{"compound": "CuHg2BSe2S2", "space_group": "P1", "method": "HSEsol", "remark": "doubtful: it includes the strain energy of another functional's geometry", "energy of mixing from CuHg2BS4 and CuHg2BSe4 in the I-4 structure [meV/atom]": 0.849}
{"compound": "Yb5Au3", "space_group": "I4/mcm", "method": "r2SCAN meta-GGA", "lattice constant a [Å]": 7.675, "lattice constant c [Å]": 14.07, "experiment": "a = 7.793, c = 14.26 Å (diffraction)"}
{"compound": "AgCu2SbTe4", "space_group": "I-42m", "system": "neutral missing Ag atom, 40-atom supercell", "method": "DFT (PBEsol)", "density of states within about 0.4 eV of the Fermi level [states/eV per atom]": 0.408}
{"compound": "alpha-Na2UO4", "system": "(100) surface, film 14.2 angstroms in thickness", "method": "HSE06 hybrid DFT", "computed band gap [eV]": 3.60}
{"compound": "Mg8Rh3Au", "space_group": "C2/m", "method": "PET-MAD-S 1.6 (machine-learned potential)", "transverse speed of sound in a polycrystal [km/s]": 2.673, "elastic Debye temperature [K]": 344.2}
{"compound": "AgHg2AlTe4", "space_group": "I-42m", "method": "r2SCAN+D3(BJ)", "energy of formation [eV/atom]": -0.28}
{"compound": "TiCuAl5", "space_group": "R3m", "system": "substitutional Mn on the Ti site, 1 in every 4 substituted", "method": "HSE06 hybrid DFT", "density of states within about 0.4 eV of the Fermi level [states/eV per atom]": 0.388, "spin polarisation near the Fermi level [%]": 5.35, "net spin moment of the cell [μB]": 0.182, "largest spin moment on one atom [μB]": 4.138}
{"compound": "Al3BNP3", "space_group": "Cm", "method": "HSE06 hybrid DFT", "energy of formation [eV/atom]": -0.48}
{"compound": "YMn3Al2Ga2O12", "space_group": "C2/m", "method": "HSE06 hybrid DFT", "remark": "not the ground state", "transverse speed of sound in a polycrystal [km/s]": 4.801, "elastic Debye temperature [K]": 749.3}
{"compound": "FeCoGe4", "space_group": "Cmmm", "method": "HSE06 hybrid DFT", "remark": "doubtful", "volume [Å³/atom]": 16.8}
{"compound": "Zr3Pt2PdZn3", "space_group": "P-62m", "method": "SOGGA", "density of states within about 0.2 eV of the Fermi level [states/eV per atom]": 0.647}
{"compound": "ordered AlAs0.5Sb0.5", "space_group": "P3m1", "system": "neutral missing As atom (site 1 of 2), pure-element reservoirs, 32-atom supercell", "method": "HSE06 hybrid DFT", "remark": "doubtful: it includes the strain energy of another functional's geometry", "defect formation energy [eV]": 4.21}
{"compound": "Ba2SiGeN4", "space_group": "I-4", "method": "LAK", "median energy of the optical transitions [eV]": 7.264}
{"compound": "In4PAs2Sb", "space_group": "P-4m2", "system": "substitutional Ge on the P site, 1 in every 4 substituted", "method": "HSE06 hybrid DFT", "remark": "doubtful: it includes the strain energy of another functional's geometry", "substitution energy [eV]": 1.47}
{"compound": "HfTa2Nb2", "space_group": "R-3m", "system": "(10-10) surface, film 10.9 angstroms in thickness", "method": "r2SCAN meta-GGA", "density of states within about 0.2 eV of the Fermi level [states/eV per atom]": 1.187}
{"compound": "Cs4Sn2Br3ClI4", "space_group": "C2/m", "method": "PET-OMAD-S+D3(BJ) (machine-learned potential)", "energy of formation [eV/atom]": -1.56}
{"compound": "MnSbTe", "space_group": "P3m1", "method": "rVV10", "remark": "without LO-TO splitting", "top optical phonon [cm-1]": 215}
{"compound": "Ti2CuAl3", "space_group": "R-3m", "system": "neutral Ti on the Cu site, pure-element reservoirs, 48-atom supercell", "method": "PET-OMat-S (machine-learned potential)", "defect formation energy [eV]": 1.29}
{"compound": "HfTiBi", "space_group": "Pnma", "system": "(010) surface, film 7.6 angstroms in thickness", "method": "HSE06 hybrid DFT", "remark": "doubtful: it includes the strain energy of another functional's geometry", "surface energy [J/m2]": 1.66}
{"compound": "Cd2Hg3Zn3Te8", "space_group": "P-4", "system": "substitutional Ga on the Zn site (site 2 of 2), 1 in every 6 substituted", "method": "DFT (PBEsol)", "remark": "doubtful", "substitution energy [eV]": 0.54}
{"compound": "WAs2", "space_group": "C2/m", "method": "HSE06 hybrid DFT", "density of states within about 0.4 eV of the Fermi level [states/eV per atom]": 0.259}
{"compound": "AuAlS2", "space_group": "P2/c", "system": "(110) surface, film 15.7 angstroms in thickness", "method": "HSE06 hybrid DFT", "computed smallest direct gap [eV]": 1.945}
{"compound": "MnPt2Pd6", "space_group": "C2/m", "method": "r2SCAN meta-GGA", "remark": "not the ground state", "density [g/cm³]": 13.38, "mean distance to the nearest neighbour [Å]": 2.733, "lattice constant a [Å]": 11.67, "lattice constant b [Å]": 3.908, "lattice constant c [Å]": 6.207, "β of the conventional cell [°]": 108.1}
{"compound": "ordered GaP0.5As0.5", "space_group": "P1", "system": "(010) biaxial strain ε = +2% (a {110} plane of the underlying cubic structure)", "method": "DFT (PBEsol)", "computed widest gap near the Fermi level [eV]": 0.659, "computed gap between filled and empty levels [eV]": 0.659, "experiment": "unstrained GaP0.5As0.5 (alloy, F-43m): band gap = 2.0 eV (300 K)"}